## Ba2LaNbO6 in Fm-3m, #225, lattice parameters set to Ba2YNbO6 values
GGA-PBE results
Poisson's ratio (Hill average): 0.336
longitudinal speed of sound in a polycrystal: 6.318 km/s
transverse speed of sound in a polycrystal: 3.142 km/s
elastic Debye temperature: 421.3 K

## Cd2TeSe in P-4m2, -3.6% biaxial strain in the (110) plane
GGA-PBEsol results
electron effective mass: 0.04 electron masses

## In4GaAl3N8 in Cm
PET-OMat-S (machine-learned potential) results
lowest optical phonon at the zone centre (negative if imaginary): 75.98 cm⁻¹

## hcp technetium
GGA-PBE results
volume: 14.4 Å³ per atom
lab value: volume 14.30 Å³/atom (diffraction)

## GaBPSb in Pmm2
MACE-MPA-0 (machine-learned potential) results
remark: without LO-TO splitting
highest zone-center phonon: 486 cm⁻¹

## Mn2SSe in C2/m, #12
WC+SOC results
magnetic moment: 0.00 μB per atom

## Mg3Sb in Pm-3m
rSCAN results
remark: doubtful
mean Fermi velocity: 8.745 10⁵ m/s

## GdYPt2Sb2 in R3m, #160
LAK results
remark: doubtful: it includes the strain energy of another functional's geometry
formation energy: -1.26 eV per atom

## TiVO4 in Pc, #7, +2.25% biaxial strain parallel to (001), zero out-of-plane strain
GGA-PBE results
density of states within about 0.4 eV of the Fermi level: 0.322 states/eV per atom
spin polarisation near the Fermi level: 90.25 %
largest spin moment on one atom: 0.984 μB
energy relative to the unstrained cell: 10.54 meV/atom
mean in-plane stress, positive in tension: 7.110 GPa

## WMoPt2 in Pm
r²SCAN results
density of states within about 0.2 eV of the Fermi level: 0.713 states/eV per atom

## Ru3Co2Al5 in P2/m, +1.5% uniaxial strain along [100]
revPBE results
density of states within about 0.2 eV of the Fermi level: 0.634 states/eV per atom

## In4PAs3 in P3m1, #156
GFN1-xTB (tight binding) results
remark: without LO-TO splitting
highest zone-center phonon: 335 cm⁻¹